First-principles data

compound & space group & system & functional & result & experiment \\
\hline
Ca2LaPt & Pnma & - & GGA-PBE & volumetric mass density 5.43 g cm⁻³; formation energy with respect to competing phases 33 meV atom⁻¹; cohesive energy (E_coh) 3.99 eV atom⁻¹; electronic DOS g(EF) 1.23 per eV per atom & - \\
BeV2O6 & I4/mmm & - & PBEsol, harmonic & PBEsol frequency of the lowest zone-center optical mode (imaginary given as negative) 10 cm⁻¹; GGA-PBEsol frequency of the top Gamma-point phonon excluding the LO shift 1067 cm⁻¹; min ωph(q) over cell-doubling q (PBEsol, < 0 if imaginary) 3 cm⁻¹; PBEsol highest phonon frequency ω_max 1074 cm⁻¹ & - \\
LiAgMn2O5 & C2/m & - & GGA-PBEsol & formation energy from the elements -1.5 eV atom⁻¹ & - \\
Y12Ni2Cu2Zn3 & Immm & - & r2SCAN+rVV10 & volumetric mass density 5.34 g cm⁻³; formation energy with respect to competing phases 52 meV atom⁻¹; cohesive energy (E_coh) 4.17 eV atom⁻¹; electronic DOS g(EF) 0.58 per eV per atom & - \\
RhTe2 & Pa-3 & - & r²SCAN & atomic volume 23 Å^3/atom & volume = 22.27 Å³/atom (diffraction) \\
AgScP2Se6 & P-31c & - & r²SCAN & volumetric mass density 4.46 g cm⁻³; formation energy with respect to competing phases -54 meV atom⁻¹; cohesive energy (E_coh) 3.52 eV atom⁻¹ & - \\
Cs2Ca2BrCl5 & P4/m & - & r2SCAN+rVV10 & formation energy from the elements -2.6 eV atom⁻¹ & - \\
La2Mn3P4 & Ibam & - & r²SCAN & magnetization M 0.0 μB/atom & - \\
NiAs-type MnSe & P6_3/mmc & transition: Néel & r2SCAN linear response, Monte Carlo & Néel point calculated by the linear-response method 480 K & MnSe (NaCl type, Fm-3m): Néel temperature = 150 K (electrical measurements) \\
KBrO3 & R3m & - & diffusion Monte Carlo on cohesion (with LDA's fixed nodes, against r2SCAN+rVV10) & change in cohesive energy on going from DFT to diffusion QMC -0.20 eV atom⁻¹ & - \\
Rb4CO2(C2O4)2 & P2/m & - & r²SCAN & atomic volume 17 Å^3/atom & - \\
Ba2Cu2ThSe5 & C2/m & - & rev-vdW-DF2 & atomic volume 26 Å^3/atom & - \\